Calculated properties

compound	symmetry	system	lab value	method	result
Mn3Na2Cl8	C2/m, no. 12	-	Mn3Na2Cl8 (R-3m): volume = 24.19 Å³/atom (diffraction)	r²SCAN	volume 24.5 Å³/atom
IrBaSi	P4/nmm, no. 129	-	-	GGA-PBE	net magnetic moment 0.00 μB/atom
Zn3Na2RbAs3	P63/mcm, no. 193	element: Na	-	PBEsol, harmonic	lowest optical phonon at Γ (negative if imaginary) by PBEsol 25 cm⁻¹; highest phonon at Γ without the LO shift by PBEsol 269 cm⁻¹; lowest phonon among the waves that double the cell (negative if imaginary) by PBEsol 21 cm⁻¹; most imaginary phonon (negative, or 0 if there is none) by PBEsol 0 cm⁻¹; top of the phonon spectrum by PBEsol 269 cm⁻¹; mean phonon frequency by PBEsol 128 cm⁻¹
Fe5Li3O8	P1, no. 1	-	-	r2SCAN+U	density 3.89 g/cm³; energy above competing phases 41 meV/atom
LaScB2O6	R-3, no. 148	-	-	r²SCAN	volume 11.8 Å³/atom
Y2Co3P4	P-4m2	-	-	r²SCAN	formation energy -1.05 eV/atom
Ba2TaO6B	P-1, no. 2	-	-	r²SCAN	shear modulus 40 GPa; Young's modulus 104 GPa
MnMoCl6	P1	u: 4.0, double counting: following, kelvin: 600	-	PBEsol+DMFT at 600 K with U = 4 eV	magnetic ions' share of the states at the poorer edge of the gap by DMFT, taken as 0 if there is no gap or a wide band sets it 0.0 %
OsK2O2Cl4	I4/mmm, no. 139	-	density = 3.42 g/cm³	r²SCAN	density 3.44 g/cm³; energy above competing phases 11 meV/atom; cohesive energy 3.78 eV/atom
K2CdPdF6	Fm-3m	-	-	r²SCAN	largest atomic moment 1.39 μB; magnetisation 0.00 T; lead of parallel spins over the best other order -24 meV per magnetic atom
Na2O2	P-62m	-	-	DD-r2SCANH	computed band gap 6.83 eV
TlB2F7	P31, no. 144	-	-	a fit to the RPA's screening (on r2SCAN's bands)	inverse range of the screening 1.35 Å⁻¹